Computed values

alpha-N4Si3 by GFN1-xTB (tight binding) → average volume per atom 11 Å^3/atom [observed: volume = 10.49 Å³/atom (diffraction)]
AlAsGaSb in P3m1, biaxial ε∥ = -1%, (0001) plane by PBE+D3(BJ) → strain energy Es 2.386 meV per atom, average of the two in-plane principal stresses (tension taken as positive) -1.459 GPa
zinc-blende AlP in F-43m by LAK → computed Eg (direct) 4.407 eV [observed: smallest direct gap = 3.62 eV (zincblende, 298 K)]
As4Ba4MgZn in I222, biaxial ε∥ = -2.25%, (001) plane by PBE+D3(BJ) → computed electronic band gap 0.6 eV